Calculated properties

r2SCAN predicts that orthorhombic CoNiSi4 (Imma) has a volume of 12.6 Å³ per atom.
LDA predicts that trigonal Ag2Al3 (P-3m1) has a mean density of states in a window of roughly ±0.2 eV centred on EF of 0.337 states/eV per atom.
WC predicts that cubic CoCu (Pm-3m) (remark: without LO-TO splitting) has a highest-frequency Γ mode without LO–TO splitting of 285 cm⁻¹.
In the lab, BN (hexagonal (layered), P63/mmc) shows a smallest direct gap of 6.42 eV (film, 300 K, photocurrent excitation spectroscopy). PBE0@PBE gives BN (P-6m2) a calculated lowest direct band-gap energy E_dir of 6.559 eV.
PBE gives Cd2HgS3 (P3m1) (+1% biaxial strain in the (0001) plane) an electron effective mass m* of 0.05 mₑ.
LAK predicts that wilkmanite (Ni3Se4) (+1.5% biaxial strain parallel to (010)) has a mean density of states in a window of roughly ±0.2 eV centred on EF of 0.575 states/eV per atom.
PBEsol gives orthorhombic KBiHf2O6 (Pmm2) (uniaxially strained by +1.5% along [100]) a d_max from O to its first coordination shell of 2.733 Å and an average Poisson strain of -0.318 %.
PBEsol gives orthorhombic PtNi2 (Immm) (uniaxially strained by -1% along [100]) a magnetic moment of 0.56 μB per atom.
PBEsol gives tetragonal Hf2TiSiO8 (I-4m2) (uniaxial strain ∥ [110]: +2.4%, transverse dimensions constant) an average nearest-neighbor distance of 1.788 Å and a d_max from Hf to its first coordination shell of 2.331 Å.
PET-OMAD-S (machine-learned potential) predicts that fluorite-type ScH2 (+3% biaxial strain parallel to (001)) has a lowest zone-centre optic mode frequency (negative when imaginary) of 995.9 cm⁻¹.
WC predicts that tetragonal YNi2B2C (I4/mmm) (remark: doubtful: it includes the strain energy of another functional's geometry) has a formation energy of -0.57 eV per atom.
Stillinger-Weber (force field) gives Hg5S4Te (I-4m2) (+3% biaxial strain in the (100) plane, other dimensions held) a ΔE vs. the undeformed cell of 19.49 meV atom⁻¹ and a mean in-plane stress (negative in compression) of 3.703 GPa.
PBEsol predicts that tetragonal Cu4InAu3Sn4 (P4mm) has a mean density of states in a window of roughly ±0.4 eV centred on EF of 0.332 states/eV per atom.
r2SCAN predicts that hexagonal PdGe (P6_3/mmc) has a mean density of states in a window of roughly ±0.2 eV centred on EF of 0.392 states/eV per atom and a mean Fermi velocity ⟨vF⟩ of 8.838 10⁵ m/s.
PBE+D3(BJ) gives trigonal ZrSnS3Se (P3m1) a crystal density of 4.653 g/cm3, an average nearest-neighbor distance of 2.588 Å, a lattice parameter a of 3.675 Å, a c-axis lattice parameter of 11.75 Å and an avg. NN distance at the Zr site (6 neighbors) of 2.616 Å.
PET-MAD-S 1.6 (machine-learned potential) predicts that tetragonal LaIrPb3 (I4mm) has a formation energy of -0.28 eV per atom.